DFT results

DFT (PBEsol) gives a Sn-for-Bi substitution (Sn_Bi) (next to 2 S and 4 Te) in a sheet of Bi2Sb4S4Te5 (1 in 4) a computed widest band gap in the vicinity of the Fermi level of 0.440 eV and a computed ε(lowest unoccupied) − ε(highest occupied) of 0.000 eV. Hartree-Fock predicts that Ru substituting for Te in TeO3 (space group R-3c) (1 in 8) (remark: doubtful) has a computed widest band gap in the vicinity of the Fermi level of 7.309 eV. In the lab, undoped TeO3 (VF3-type rhombohedral (phase I, beta-TeO3), R-3c) shows a band gap of 3.25 eV (powder). DFT (r2SCAN) gives Hf substituting for Sn (6-fold site) in Sn3O4 (space group P21/c) (1 in 12) a computed widest band gap in the vicinity of the Fermi level of 2.148 eV and a computed ε(lowest unoccupied) − ε(highest occupied) of 2.148 eV. In the lab, Sn3O4 (P21/c) shows a band gap of 2.46 eV (powder, nanostructure, UV-vis diffuse reflectance). r²SCAN+D3(BJ) predicts that ordered Ga0.75Al0.25N (space group Fmm2) has a computed widest band gap in the vicinity of the Fermi level of 2.784 eV and a computed ε(lowest unoccupied) − ε(highest occupied) of 2.784 eV. Measurements on Ga0.75Al0.25N (alloy, amorphous) find an optical gap of 4.1 eV (film, from transmission cutoff near 300 nm, UV-visible transmission). DFT (PBEsol) gives B-vanadium pentoxide a computed widest band gap in the vicinity of the Fermi level of 1.316 eV and a computed ε(lowest unoccupied) − ε(highest occupied) of 1.316 eV. Experiment gives V2O5 (orthorhombic, Pmmn) an optical gap of 2.2 eV (single crystal, optical absorption edge). DFT (r2SCAN) predicts that a Ti-for-Ga substitution (Ti_Ga) in tetragonal silver gallium sulfide (1 in 8) has a computed widest band gap in the vicinity of the Fermi level of 1.022 eV and a computed ε(lowest unoccupied) − ε(highest occupied) of 0.530 eV. As measured, undoped AgGaS2 (I-42d) has a band gap of 2.67 eV (powder, UV-visible diffuse reflectance). hybrid DFT (HSE06) gives a Tl-for-In substitution (Tl_In) (site 1 of 2) in copper zinc indium sulfide (Cu2ZnIn2S5) (space group P1) (1 in 8) (remark: doubtful) a computed widest band gap in the vicinity of the Fermi level of 1.058 eV. EV93 gives a Sb-for-Se substitution (Sb_Se) in magnesium aluminum selenide (MgAl2Se4) (space group I-4) (1 in 20) a computed widest band gap in the vicinity of the Fermi level of 1.415 eV and a computed ε(lowest unoccupied) − ε(highest occupied) of 1.047 eV.